Crystal	Space group	System	Theory	Remark	Result	experimental value
orthorhombic CdZn3Se3Te	Pmm2	-	Stillinger-Weber (force field)	-	shear modulus (Hill average) 30.67 GPa; Young's modulus (Hill average) 79.81 GPa; Poisson's ratio (Hill average) 0.301; longitudinal speed of sound in a polycrystal 4.424 km/s; transverse speed of sound in a polycrystal 2.361 km/s; elastic Debye temperature 267.1 K	-
Zr4SiGe3Te2Se2	Fmm2	-	GGA-PBEsol	-	transverse speed of sound in a polycrystal 3.011 km/s; elastic Debye temperature 366.4 K	-
orthorhombic titanium aluminide	Pmma	-	MN15-L	-	density of states within about 0.2 eV of the Fermi level 0.865 states/eV per atom; mean Fermi velocity 2.386 10⁵ m/s	-
NbAl5	Cm	-	r²SCAN+D3(BJ)+SOC	-	density of states within about 0.2 eV of the Fermi level 0.352 states/eV per atom	-
orthorhombic V3Co6Zn2Ga	Immm	-	r²SCAN	-	mean distance from Zn to its 8 nearest neighbours 2.469 Å	-
trigonal Ga2AlPSb2	P3m1	fixed Ga2AlPAs2 cell	SCAN	-	theoretical band gap 0.19 eV	-
Sr3Lu4O9	R32	on the lattice of Ba3Lu4O9	HSE06	-	theoretical smallest direct gap 4.507 eV	-
hexagonal YHf2B6	P6/mmm	-	r²SCAN	-	elastic constant C33 428.9 GPa; elastic constant C44 233.1 GPa; Poisson's ratio (Hill average) 0.128; longitudinal speed of sound in a polycrystal 7.666 km/s; transverse speed of sound in a polycrystal 5.009 km/s; elastic Debye temperature 745.3 K	-
cubic Lu6Al2O	Fm-3m	-	TM	-	density of states within about 0.2 eV of the Fermi level 0.808 states/eV per atom	-
cubic FeCu4In	F-43m	-	GGA-PBEsol	not the ground state	lowest optical phonon at the zone centre (negative if imaginary) 59.54 cm⁻¹	-
monoclinic Sr2RuCdO6	C2/m	-	GGA-PBEsol	-	net magnetic moment 0.20 μB/atom	-
orthorhombic barium metavanadate	Pbam	-	r²SCAN	-	formation energy -2.77 eV/atom	BaV2O6 (C222): formation enthalpy -2282 kJ/mol (298 K)
BaAg2SiTe3Se	Cm	-	rev-vdW-DF2	-	volume 31.1 Å³/atom	-
cubic IrGa2	Fm-3m	-	LDA	-	density of states within about 0.2 eV of the Fermi level 0.426 states/eV per atom; mean Fermi velocity 8.694 10⁵ m/s	-
NiPt	Pm-3m	on the lattice of NiAl	HSE06	-	net magnetic moment 0.67 μB/atom	unstrained Ni0.5Pt0.5 (alloy, Fm-3m): saturation moment per atom 0.22 μB (average moment per atom)
orthorhombic AgInAu2	Pmm2	-	LAK	-	density of states within about 0.2 eV of the Fermi level 0.307 states/eV per atom; mean Fermi velocity 10.56 10⁵ m/s	-
orthorhombic Rb2TeS2	Cmc2_1	-	GGA-PBEsol	-	lowest optical phonon at the zone centre (negative if imaginary) 50.10 cm⁻¹	-
rhombohedral niobium gallium carbide	R3m	-	AM05	-	density of states within about 0.2 eV of the Fermi level 0.395 states/eV per atom; mean Fermi velocity 4.776 10⁵ m/s	-
rhombohedral MgCdSSe	R3m	biaxially strained by -2.25% in the (0001) plane	r²SCAN	-	energy relative to the unstrained cell 8.332 meV/atom; mean in-plane stress, positive in tension -2.242 GPa	-
tetragonal Zr2N	P4_2/mnm	fixed Ti2N cell	LDA	-	density of states within about 0.2 eV of the Fermi level 0.499 states/eV per atom	-
kesterite Ag2ZnSiS4	-	uniaxially strained by -0.8% along [110]	PET-OMat-S (machine-learned potential)	-	lowest optical phonon at the zone centre (negative if imaginary) 33.26 cm⁻¹	-
orthorhombic ordered In0.25Al0.75N	Amm2	(001) plane strained biaxially by +3%, remaining dimensions unchanged	r²SCAN	-	theoretical smallest direct gap 2.210 eV	-
triclinic I8BrCl3	P1	(100) plane strained biaxially by -2.25%, remaining dimensions unchanged	HSE06+D3(BJ)	-	theoretical smallest direct gap 2.383 eV; energy relative to the unstrained cell 3.165 meV/atom; mean in-plane stress, positive in tension -0.636 GPa	-
monoclinic SrBi2O4	C2/m	[001] axis strained by +2%, remaining dimensions unchanged	r²SCAN+D3(BJ)	-	energy relative to the unstrained cell 0.780 meV/atom; uniaxial stress, positive in tension 0.656 GPa	-